DFT results

Q: What does r²SCAN give for Hf2Ir [I4/mmm]?
A: The mean atomic volume is 18.6 Å3/atom.

Task: estimate the PBEsol result for ordered PbSe₀.₂Te₀.₈ [C2/m].
Answer: mean atomic volume 32.3 Å3/atom

Task: estimate the PET-OMAD-S (machine-learned potential) result for Cd₃S₂Se [Immm].
Answer: mean atomic volume 20.6 Å3/atom

Task: estimate the AM05 result for Cs₂CaCd₂S₄ [C2/m].
Answer: mean atomic volume 28.8 Å3/atom

Task: estimate the MACE-MPA-0 (machine-learned potential) result for Rb₂CsTcO₄ [I-4].
Answer: mean atomic volume 23.5 Å3/atom

Q: What does r²SCAN give for Hf₆Al₃CN₂ [C2/m]?
A: The mean atomic volume is 15.9 Å3/atom.

Q: What does HSE06 give for Bi₂O₂Se [I4/mmm] (+1.5% (110) biaxial strain)?
A: The mean atomic volume is 18.8 Å3/atom.
Measurements on unstrained Bi2O2Se (I4/mmm) find a volume of 18.49 Å³/atom (diffraction).

Task: estimate the MACE-MPA-0 (machine-learned potential) result for Sr₂IrPtCN [F222].
Answer: mean atomic volume 19.8 Å3/atom